DFT results

According to PBE, triclinic PtSSe in P1̄ (P1̄ atomic arrangement with 54% mixed pairs) (remark: doubtful: it includes the strain energy of another functional's geometry) has a relative energy vs. C2/m ordering of 3.266 meV/atom.

At the PW91 level, trigonal ordered In₀.₇₅Al₀.₂₅As in P3m1 (remark: doubtful: it includes the strain energy of another functional's geometry) shows a formation energy of -0.28 eV atom⁻¹.

According to r2SCAN, Cd2CrO4 in Fmmm (remark: not the ground state) has a magnetization M of 0.00 μ_B/atom.

According to PET-MAD-S 1.6 (machine-learned potential), bcc elemental chromium has a bulk modulus B_0 of 156 GPa. In the lab, it shows a bulk modulus of 160 GPa (bcc).

At the PBE level, orthorhombic PtNiSi₂ in Pmn2₁ shows a V/N of 13.9 A^3/atom.

According to WC, Pb2ScNbO6 in P4/mmm has a theoretical band gap of 1.39 eV. In experiments on Pb2ScNbO6 (alloy, Pm-3m), the band gap is 3.2 eV (optical absorption edge).

According to r2SCAN, orthorhombic MgAl₂S₄ (magnesium thioaluminate) in Pnma (biaxially strained by +2.25% in the (010) plane) has a theoretical smallest direct gap of 3.340 eV. In the lab, unstrained MgAl2S4 (Pnma) shows a band gap of 4.33 eV (single crystal, 13 K, optical absorption).

At the GFN1-xTB (tight binding) level, tetragonal ZrSi₅N₈ in I4̄ (+1.6% [100] uniaxial strain) shows a V/N of 11.0 A^3/atom.

According to PBEsol, rhombohedral Pb₂CGe in R3m has a V/N of 24.6 A^3/atom.

According to PBE, tetragonal CoRuSi₂ in P4mm (external pressure of 9 GPa) has a cell length a of 3.038 angstrom, a unit-cell edge length c of 5.145 angstrom, a ρ of 7.560 g/cm3, a mean distance to the closest neighbouring atom of 2.311 angstrom, a shortest bond length from Ru to its first coordination sphere of 2.392 angstrom and a distance from Ru to its farthest first-shell neighbor of 3.038 angstrom.

According to PBEsol+D3, GaAl2N3 in P3m1 has an electron effective mass m* of 0.37 m_e.

At the PBE0@PBE level, a 2D sheet of TlTeCl shows an ionisation energy of 7.40 eV.

According to rev-vdW-DF2, trigonal SnPb₂Se₂Te in P3m1 (remark: doubtful: the gap is so narrow that the bands may be inverted) has an electron effective mass m* of 0.11 m_e.

At the PBEsol level, monoclinic SnGeSi₆O₁₆ in C2 (biaxially strained by -1% in the (010) plane) shows a cell length a of 15.71 angstrom, a unit-cell parameter b of 7.144 angstrom, a unit-cell edge length c of 7.086 angstrom, a ρ of 2.875 g/cm3, a mean distance to the closest neighbouring atom of 1.652 angstrom and a shortest bond length from O to its first coordination sphere of 1.629 angstrom.

At the PBE level, Al6Sb5Bi in P-4m2 shows a V/N of 30.6 A^3/atom.

At the r2SCAN level, cubic La₂TiCoS₆ in Fm3̄m (remark: doubtful) shows a magnetization M of 0.10 μ_B/atom.

At the SevenNet-l3i5 (machine-learned potential) level, monoclinic NaLi₂F₃ in P2₁/m shows a bulk modulus B_0 of 45 GPa.

According to r2SCAN, rhombohedral Li₂BiNbO₆ in R3̄ (under biaxial strain of +1% in the (0001) plane, other dimensions fixed) has an orientationally averaged effective hole mass (harmonic average) of 2.182 m_e.

According to SevenNet-0 (machine-learned potential), hexagonal TiWN₂ in P6̄m2 has a V/N of 10.1 A^3/atom.

According to PBE, cubic perovskite CaHfO3 in Pm-3m has a theoretical smallest direct gap of 4.120 eV.

At the PET-OMat-S (machine-learned potential) level, rhombohedral In₆AlP₃Sb₄ in R3m shows a G_VRH of 22.03 GPa, a Young's modulus E in the Hill approximation of 56.69 GPa, a second-order elastic constant C11 of 77.50 GPa, a second-order elastic constant C12 of 28.72 GPa, a second-order elastic constant C13 of 24.59 GPa and a second-order elastic constant C33 of 87.78 GPa.

At the PBEsol level, orthorhombic CoNbO₄ in Cmmm shows a distance from Co to its farthest first-shell neighbor of 1.900 angstrom.

At the rigid-ion Morse (force field) level, clinoenstatite-type magnesium metagermanate shows a V/N of 11.6 A^3/atom. Experiment gives it a volume of 10.88 Å³/atom (293 K, diffraction).

At the PBE level, orthorhombic SiO₂ (silicon(IV) oxide) in Pna2₁ (biaxially strained by +1.5% in the (001) plane) shows an electron effective mass m* of 0.56 m_e. In experiments on SiO2 (amorphous), the electron mass is 0.5 m_e (film, tunnelling effective mass, thermally grown thin oxide, Fowler-Nordheim tunnelling).

At the r2SCAN level, hexagonal ordered TaGe₀.₅Sn₀.₅ in P6̄m2 shows a V/N of 27.0 A^3/atom.

At the r2SCAN+D3(BJ) level, 1T-SnSSe (biaxially strained by +0.5% in the (0001) plane) shows a V/N of 24.7 A^3/atom.

According to PBE, tetragonal Ga₄NAs₃ in I4̄2m has a V/N of 20.1 A^3/atom.

At the PBE level, K3MoF6 in Fm-3m shows a max. atomic spin moment m_s of 2.454 μ_B.

According to LDA, cubic Cu₂AgSn in Fm3̄m has a DOS near E_F (about ±0.2 eV) of 0.220 states/eV per atom and an average Fermi velocity of 11.99 10⁵ m/s.

According to PET-MAD-S 1.6 (machine-learned potential), NaCl-type barium monosulfide (-1% [001] uniaxial strain) has an elastic strain energy of 0.998 meV/atom and a uniaxial stress (tension positive) of -0.991 GPa.

At the MACE-MPA-0 (machine-learned potential) level, Sn2GeSi in P-4m2 shows a bulk modulus B_0 of 62 GPa.

According to PBE+U, orthorhombic GdCoAl₄ in Pmma has a V/N of 17.3 A^3/atom.